Simulation summary

BaFeN2 in Cmce, interstitial helium | r2SCAN | binding energy for single-He insertion -1.10 eV | volume change on inserting one He atom 5.8 Å³ | change in the cell's net magnetic moment due to a single helium interstitial 0.00 μ_B
Zr4W3Re5 in R-3m, (40-41) surface | r2SCAN | E_surf 3.0 J/m^2
(111) W2Tc3 surface in P4_2/mnm | r2SCAN | E_surf 3.3 J/m^2
Fe3Sn in R-3m | r2SCAN | largest site-resolved magnetic moment 2.84 μ_B | magnetization 1.65 T | spin polarization ratio at the Fermi energy (absolute value) 21 % | lowest energy among non-FM spin configurations, referenced to FM 88 meV per magnetic atom [measured: Fe3Sn (D0_19, P63/mmc): ordered moment 2.27 μB (for Fe, 77 K); Fe3Sn (P63/mmc): saturation magnetisation 1.48 T (300 K)]
NaTa7W10Sb2 in P4/mmm | r2SCAN | magnetic moment 0.0 μB/atom
Sc3AsSe3 in I4132 | HSE06 | computed bandgap energy 0.6 eV
Mn2FeGaAl2 in C2/m | r2SCAN | largest site-resolved magnetic moment 3.29 μ_B | magnetization 0.00 T | spin polarization ratio at the Fermi energy (absolute value) 0.00 % | lowest energy among non-FM spin configurations, referenced to FM -45 meV per magnetic atom
Rb2BeH4 in Pnma, (102) surface | r2SCAN | E_surf 0.3 J/m^2
Sc9ThN10 in P4/m | r2SCAN | surface energy of the most stable facet and termination 0.88 J/m^2 | work function of the most stable termination of the lowest-energy surface 1.82 eV
ordered Cs1.5K1.5Ba2TaO6 in F222 | r2SCAN+rVV10 | calculated density 6.01 g cm⁻³ | E_compound − E_competing phases 32 meV/atom | cohesion energy 5.27 eV per atom
Ca2ZnSb2 in I-42d | r2SCAN+rVV10 | ΔH_f -1.0 eV per atom
CsThSnP3 in Cmcm, elements: metals | r2SCAN | energy cost of the most favourable interchange of two atoms of different species 2.78 eV
W3Pt2C2 in P6_3/mmc | r2SCAN | ΔH_f -0.2 eV per atom
Ca2Rh2Al in Immm | r2SCAN | ΔH_f -0.7 eV per atom
Ba2NiPtO6 in P2_1/m | r2SCAN+U | average volume per atom 14 Å³ per atom
SiAs in R3m | HSE06+D3 | computed bandgap energy 0.4 eV [measured: SiAs (C2/m): band gap 1.45 eV (powder, diffuse reflectance)]